Simulation summary

vdW-DF-cx gives EuIr2Si2 (I4/mmm) a longitudinal sound speed of 5.02 km/s, a vT of 2.97 km/s and a Debye temperature of 382 K. In experiments on EuIr2Si2 (I4/mmm), the Debye temperature is 270 K (single crystal, calorimetric, low-temperature specific heat).

r2SCAN0 gives 1T-TiSe2 a single-crystal elastic constant C33 of 17.5 GPa, a single-crystal elastic constant C44 of 6.7 GPa and a single-crystal elastic constant C66 of 51.6 GPa. Measurements on TiSe2 (P-3m1) find a C33 of 39 GPa (trigonal, single crystal, inelastic neutron scattering), a C44 of 14.3 GPa and a C66 of 39 GPa (trigonal, single crystal, inelastic neutron scattering).

MS2 gives β-brass (CuZn) (Pm-3m) an a-axis length of 2.901 angstrom. In the lab, CuZn (Pm-3m) shows a = 2.951 Å (CsCl type (B2)).

revPBE+D3 gives Ba(N3)2 (P21/m) an E_f of -0.2 eV atom⁻¹. In the lab, it shows a formation enthalpy of -22.2 kJ/mol (298 K).

r2SCANh gives Dy4GaSbS9 (Aea2) (using the r²SCAN-relaxed structure) (remark: 4f levels left out) a calculated E_gap of 3.2 eV. Measurements on it find a band gap of 2.58 eV (orthorhombic).

BLYP gives CuAs2O4 (P42/mbc) (remark: it relaxed far from the starting structure; the highest of several in any direction) a LO phonon frequency at Γ of 708 cm⁻¹.

HLE17 predicts that SbAs (R3m) (at the r2SCAN+rVV10 geometry) has a calculated E_gap of 0.0 eV. As measured, it has a band gap of 0 eV (metallic, no gap).

B3LYP gives the potassium antimonide KSb (P21/c) an a-axis length of 7.416 angstrom, a unit-cell parameter b of 7.089 angstrom, a unit-cell parameter c of 13.735 angstrom and a lattice angle β of 115.42 deg. Experiment gives KSb (P21/c) a = 7.156, b = 6.917, c = 13.355 Å (diffraction, on the paper's own axes).